According to r²SCAN, BiTa3Cs4O12 (space group Im-3m, #229) has a density of states within about 0.4 eV of the Fermi level of 0.483 states/eV per atom. As measured, FeGe2 (I4/mcm) has an ordered moment of 1.2 μB (for Fe). At the OFR2 level, FeGe2 (space group I4/mcm) shows a density of states within about 0.4 eV of the Fermi level of 0.454 states/eV per atom, a spin polarisation near the Fermi level of -7.74 % and a largest spin moment on one atom of 1.523 μB. At the GGA-PBEsol level, CoInF6 (space group R-3, #148) shows a density of states within about 0.4 eV of the Fermi level of 0.485 states/eV per atom, a spin polarisation near the Fermi level of -96.64 % and a largest spin moment on one atom of 3.087 μB. At the DFT-LDA level, a neutral gallium-on-tin antisite defect in SnAlGa5 (space group P4/mmm, #123) (cell size N_atoms = 28) shows a density of states within about 0.4 eV of the Fermi level of 0.407 states/eV per atom. According to r2SCAN+rVV10, a neutral B interstitial in SrPtAl2 (space group R-3m) (32-atom cell) has a density of states within about 0.4 eV of the Fermi level of 0.412 states/eV per atom. According to AM05, a neutral niobium-on-cobalt antisite defect in NiCo4Nb (space group F-43m, #216) (cell size N_atoms = 24) has a density of states within about 0.4 eV of the Fermi level of 1.391 states/eV per atom, a spin polarisation near the Fermi level of -46.29 %, a net spin moment of the cell of 13.08 μB and a largest spin moment on one atom of 1.154 μB. At the HSE level, Ba5As2 (space group P-1) shows a density of states within about 0.4 eV of the Fermi level of 0.726 states/eV per atom. At the r2SCAN+SOC level, Rh5Sc2B2Si (space group P4/mbm, #127) shows a density of states within about 0.4 eV of the Fermi level of 0.252 states/eV per atom. According to rev-vdW-DF2, a neutral Y interstitial in Y6Au5Sn (space group Cmmm) (36-atom cell) has a density of states within about 0.4 eV of the Fermi level of 0.716 states/eV per atom. According to r2SCAN+D3(BJ), famatinite (Cu3SbS4) has a density of states within about 0.4 eV of the Fermi level of 0.218 states/eV per atom. According to GGA-PBEsol, NbTiSrBaO6 (space group F-43m, #216) (remark: doubtful: the k-mesh, or the interpolation on it, may be too coarse) has a density of states within about 0.4 eV of the Fermi level of 0.192 states/eV per atom. According to r²SCAN, ordered NbW0.5Mo0.5 (space group P4/mmm, #123) has a density of states within about 0.4 eV of the Fermi level of 0.656 states/eV per atom.